Computed values

Task: estimate the r2SCAN+rVV10 result for VKCsS<sub>3</sub> (C2/m).
Answer: gap slope with pressure -41.9 meV/GPa, calculated gap slope with log volume 0.91 eV, calculated least direct gap slope with log volume 0.35 eV and hydrostatic bulk modulus 21.8 GPa

Q: What does r2SCAN+U give for Mn<sub>2</sub>MgSi<sub>4</sub>O<sub>12</sub> (C2)?
A: The gap slope with pressure is 12.5 meV/GPa, the calculated gap slope with log volume is -1.72 eV, the calculated least direct gap slope with log volume is -1.33 eV, the log moment slope with log volume is 0.21 and the hydrostatic bulk modulus is 137 GPa.

Q: What does r²SCAN give for spinel CdTm<sub>2</sub>S<sub>4</sub> (remark: 4f levels left out)?
A: The gap slope with pressure is -12.5 meV/GPa, the calculated gap slope with log volume is 0.89 eV, the calculated least direct gap slope with log volume is 0.89 eV and the hydrostatic bulk modulus is 71.7 GPa.

Q: What does r²SCAN give for Al<sub>2</sub>CaSiO<sub>6</sub> (Cc)?
A: The gap slope with pressure is 52.9 meV/GPa, the calculated gap slope with log volume is -7.70 eV, the calculated least direct gap slope with log volume is -7.77 eV and the hydrostatic bulk modulus is 146 GPa.

Q: What does r²SCAN give for SrY<sub>2</sub>O<sub>4</sub> (strontium yttrium oxide) (Cmcm)?
A: The gap slope with pressure is -9.4 meV/GPa, the calculated gap slope with log volume is 1.21 eV, the calculated least direct gap slope with log volume is 1.30 eV and the hydrostatic bulk modulus is 128 GPa.

Q: What does r2SCAN+rVV10 give for PtSnF6 (C2/m)?
A: The gap slope with pressure is -10.0 meV/GPa, the calculated gap slope with log volume is 0.33 eV, the calculated least direct gap slope with log volume is -0.10 eV and the hydrostatic bulk modulus is 33.0 GPa.

Task: estimate the r²SCAN result for Li<sub>3</sub>TaO<sub>4</sub> (lithium orthotantalate) (Pmn2<sub>1</sub>).
Answer: gap slope with pressure 45.1 meV/GPa, calculated gap slope with log volume -2.71 eV, calculated least direct gap slope with log volume -4.71 eV and hydrostatic bulk modulus 60.0 GPa

Task: estimate the r2SCAN+U result for Zr<sub>2</sub>Fe<sub>2</sub>Ca<sub>3</sub>SiO<sub>12</sub> (I4<sub>1</sub>/acd).
Answer: gap slope with pressure 5.9 meV/GPa, calculated gap slope with log volume -0.75 eV, calculated least direct gap slope with log volume -0.49 eV, log moment slope with log volume 0.03 and hydrostatic bulk modulus 128 GPa

Task: estimate the r2SCAN+U result for Mn2ZrO6 (C2/m).
Answer: gap slope with pressure 15.8 meV/GPa, calculated gap slope with log volume -3.09 eV, calculated least direct gap slope with log volume -4.58 eV, log moment slope with log volume 0.44 and hydrostatic bulk modulus 195 GPa

Task: estimate the r²SCAN result for CaHfP<sub>2</sub>O<sub>8</sub> (C2/m).
Answer: gap slope with pressure 1.9 meV/GPa, calculated gap slope with log volume -0.12 eV, calculated least direct gap slope with log volume -0.18 eV and hydrostatic bulk modulus 63.1 GPa

Task: estimate the r²SCAN result for Sr<sub>3</sub>SiP<sub>4</sub> (Pnma).
Answer: gap slope with pressure 13.2 meV/GPa, calculated gap slope with log volume -0.63 eV and hydrostatic bulk modulus 47.6 GPa

Task: estimate the r²SCAN result for ScInF₆ (R3̄).
Answer: gap slope with pressure 49.3 meV/GPa, calculated gap slope with log volume -0.43 eV, calculated least direct gap slope with log volume -0.43 eV and hydrostatic bulk modulus 8.6 GPa

Task: estimate the r2SCAN+rVV10 result for C<sub>26</sub>H<sub>22</sub>N<sub>4</sub>O<sub>2</sub> (P-1).
Answer: gap slope with pressure -36.2 meV/GPa, calculated gap slope with log volume 0.43 eV, calculated least direct gap slope with log volume 0.35 eV and hydrostatic bulk modulus 11.9 GPa

Q: What does r2SCAN+U give for Nb<sub>2</sub>Mn<sub>4</sub>O<sub>9</sub> (P-3c1)?
A: The gap slope with pressure is -26.3 meV/GPa, the calculated gap slope with log volume is 4.06 eV, the calculated least direct gap slope with log volume is 4.06 eV, the log moment slope with log volume is 0.13 and the hydrostatic bulk modulus is 154 GPa.
When it is measured, the bulk modulus is 145.9 GPa (powder, high-pressure synchrotron XRD).

Q: What does r²SCAN give for Nb<sub>2</sub>Ti<sub>2</sub>Cu<sub>3</sub>O<sub>12</sub> (C2/m)?
A: The gap slope with pressure is -2.5 meV/GPa, the calculated gap slope with log volume is 0.58 eV, the calculated least direct gap slope with log volume is 0.62 eV, the log moment slope with log volume is 0.25 and the hydrostatic bulk modulus is 229 GPa.

Task: estimate the r²SCAN result for Rb<sub>2</sub>SnP<sub>2</sub>O<sub>8</sub> (P-3).
Answer: gap slope with pressure 118 meV/GPa, calculated gap slope with log volume -5.51 eV, calculated least direct gap slope with log volume -5.45 eV and hydrostatic bulk modulus 46.8 GPa

Task: estimate the r2SCAN+rVV10 result for PbNa<sub>6</sub>I<sub>8</sub> (Fm-3m).
Answer: gap slope with pressure -83.6 meV/GPa, calculated gap slope with log volume 1.38 eV, calculated least direct gap slope with log volume 0.65 eV and hydrostatic bulk modulus 16.5 GPa

Q: What does r²SCAN give for GaCoDy<sub>3</sub>Se<sub>7</sub> (P6<sub>3</sub>) (remark: 4f levels left out; 4f moments left out)?
A: The gap slope with pressure is -41.3 meV/GPa, the calculated gap slope with log volume is 2.35 eV, the calculated least direct gap slope with log volume is 2.34 eV, the log moment slope with log volume is 0.18 and the hydrostatic bulk modulus is 56.9 GPa.

Task: estimate the r²SCAN result for HfB<sub>2</sub>O<sub>5</sub> (P2<sub>1</sub>/c).
Answer: gap slope with pressure 6.7 meV/GPa, calculated gap slope with log volume -1.60 eV, calculated least direct gap slope with log volume -2.01 eV and hydrostatic bulk modulus 237 GPa
In experiments on it, the bulk modulus is 223 GPa (single crystal, synchrotron single-crystal X-ray diffraction in a diamond anvil cell).

Task: estimate the r2SCAN+rVV10 result for Cs<sub>2</sub>B<sub>12</sub>Br<sub>12</sub> (R-3).
Answer: gap slope with pressure -6.3 meV/GPa, calculated gap slope with log volume 0.07 eV, calculated least direct gap slope with log volume 0.07 eV and hydrostatic bulk modulus 10.4 GPa

Q: What does r²SCAN give for GaMgF<sub>5</sub> (C222<sub>1</sub>)?
A: The gap slope with pressure is 63.7 meV/GPa, the calculated gap slope with log volume is -5.63 eV, the calculated least direct gap slope with log volume is -6.11 eV and the hydrostatic bulk modulus is 88.4 GPa.

Task: estimate the r²SCAN result for CaCuSF (P4/nmm).
Answer: gap slope with pressure 63.8 meV/GPa, calculated gap slope with log volume -5.25 eV, calculated least direct gap slope with log volume -5.25 eV and hydrostatic bulk modulus 82.3 GPa

Task: estimate the r2SCAN+U+rVV10 result for CrTl<sub>4</sub>I<sub>6</sub> (Cccm).
Answer: gap slope with pressure -92.0 meV/GPa, calculated gap slope with log volume 1.67 eV, calculated least direct gap slope with log volume 1.68 eV, log moment slope with log volume 0.09 and hydrostatic bulk modulus 18.1 GPa

Task: estimate the r²SCAN result for Sr(NO3)2 (Fdd2).
Answer: gap slope with pressure -8.0 meV/GPa, calculated gap slope with log volume 0.29 eV, calculated least direct gap slope with log volume 0.30 eV and hydrostatic bulk modulus 35.9 GPa
Experimentally, Sr(NO3)2 (phase not stated) has a bulk modulus of 33.7 GPa (293 K, from single-crystal elastic constants).

Q: What does r2SCAN+rVV10 give for RbInS2 (C2/c)?
A: The gap slope with pressure is 82.2 meV/GPa, the calculated gap slope with log volume is -2.42 eV, the calculated least direct gap slope with log volume is -2.37 eV and the hydrostatic bulk modulus is 29.5 GPa.

Q: What does r2SCAN+rVV10 give for CuSiF<sub>6</sub>·4H<sub>2</sub>O (P2<sub>1</sub>/c)?
A: The gap slope with pressure is 6.3 meV/GPa, the calculated gap slope with log volume is -0.14 eV, the calculated least direct gap slope with log volume is -0.26 eV, the log moment slope with log volume is 0.00 and the hydrostatic bulk modulus is 22.4 GPa.

Q: What does r2SCAN+U give for TiMnBi<sub>2</sub>O<sub>6</sub> (Pm)?
A: The gap slope with pressure is -131 meV/GPa, the calculated gap slope with log volume is 6.84 eV, the calculated least direct gap slope with log volume is 7.22 eV, the log moment slope with log volume is 0.05 and the hydrostatic bulk modulus is 52.2 GPa.

Task: estimate the r²SCAN result for IrZnF<sub>6</sub> (R-3).
Answer: gap slope with pressure -13.6 meV/GPa, calculated gap slope with log volume 0.49 eV, calculated least direct gap slope with log volume 0.72 eV, log moment slope with log volume 0.04 and hydrostatic bulk modulus 36.1 GPa

Task: estimate the r2SCAN+U result for MoBaO<sub>3</sub> (Cm).
Answer: gap slope with pressure -20.5 meV/GPa, calculated gap slope with log volume 2.25 eV, calculated least direct gap slope with log volume 1.90 eV, log moment slope with log volume 0.87 and hydrostatic bulk modulus 110 GPa

Q: What does r2SCAN+rVV10 give for Ca<sub>3</sub>GeSe<sub>4</sub> (Pmm2)?
A: The gap slope with pressure is -37.0 meV/GPa, the calculated gap slope with log volume is 1.91 eV, the calculated least direct gap slope with log volume is 1.88 eV and the hydrostatic bulk modulus is 51.7 GPa.

Q: What does r2SCAN+rVV10 give for BiMg<sub>2</sub>BaSb (P3m1)?
A: The gap slope with pressure is -15.8 meV/GPa, the calculated gap slope with log volume is 0.62 eV, the calculated least direct gap slope with log volume is -3.34 eV and the hydrostatic bulk modulus is 38.9 GPa.

Q: What does r²SCAN give for Ga<sub>3</sub>Rb (I-4m2)?
A: The gap slope with pressure is -20.2 meV/GPa, the calculated gap slope with log volume is 0.76 eV, the calculated least direct gap slope with log volume is 0.55 eV and the hydrostatic bulk modulus is 37.7 GPa.